DFT results

Task: estimate the DFT-PBEsol result for Co3RuSi4 in R3, #146 (uniaxial [1-100] strain of +1%, laterally clamped).
Answer: magnetization M 0.10 μ_B/atom

Task: estimate the DFT-PBEsol result for Sc2O3 in R3m.
Answer: calculated minimum direct band gap 3.571 eV
Experiment gives Sc2O3 (Ia-3) a band gap of 6.3 eV.

Q: What does DFT-HSE06 give for scandium niobate in Cmmm, #65 (+2.25% [001]/[100] shear strain)?
A: The calculated bandgap is 3.47 eV.
In experiments on ScNbO4 (P2/c), the optical gap is 4.8 eV (from a fit with excitons, not a Tauc plot, at room temperature, by diffuse reflectance, on a powder).

Q: What does DFT-PBEsol give for LuAl2BO6 in R32?
A: The volume is 9.3 A^3/atom.

Task: estimate the DFT-PBEsol result for delta′-NbN in P63/mmc (+1% biaxial strain in the (0001) plane) (remark: without LO-TO splitting).
Answer: highest optical phonon frequency at Γ 653 cm^-1

Q: What does DFT-PBE give for hafnium phosphide in Fm-3m, #225?
A: The second-order elastic constant C44 is 47.18 GPa, the VRH Poisson's ratio is 0.270, the polycrystalline P-wave velocity is 5.115 km s⁻¹, the transverse sound velocity vt of the polycrystalline aggregate is 2.870 km s⁻¹ and the Debye temperature ΘD from the average sound velocity is 363.5 K.

Task: estimate the HSE06@PBE result for beta-Si3N4 in P63/m (-0.5% biaxial strain in the (0001) plane).
Answer: calculated minimum direct band gap 5.993 eV
Experimentally, unstrained Si3N4 (Fd-3m) has a band gap of 4.85 eV (powder, soft X-ray emission and absorption).

Task: estimate the PBEsol+D3 result for chalcopyrite AGSe (in the NaGaSe2 lattice) (remark: doubtful: the gap is so narrow that the bands may be crossed or inverted).
Answer: calculated minimum direct band gap 0.035 eV
In experiments on unstrained AgGaSe2 (I-42d), the band gap is 1.8 eV (powder, optical band gap).

Q: What does PET-MAD-S 1.6 (machine-learned potential) give for rutile titanium dioxide ((100) biaxial strain, ε = -3%)?
A: The elastic strain energy is 18.84 meV/atom and the direction-averaged in-plane stress σip (positive for tension) is -9.944 GPa.

Task: estimate the DFT-PBEsol result for divanadium nitride in I41/amd, #141 (in the Mo2N lattice).
Answer: average nearest-neighbor distance 1.915 Å and average distance from the V site to its 3 nearest neighbors 2.045 Å

Task: estimate the GFN1-xTB (tight binding) result for Ge3C in P3m1.
Answer: lowest zone-centre optic mode frequency (negative when imaginary) 60.07 cm^-1

Task: estimate the DFT-PBE result for ordered Bi2S1.5Te1.5 in Immm, #71.
Answer: N(E) within ~0.2 eV of EF 0.629 states/eV per atom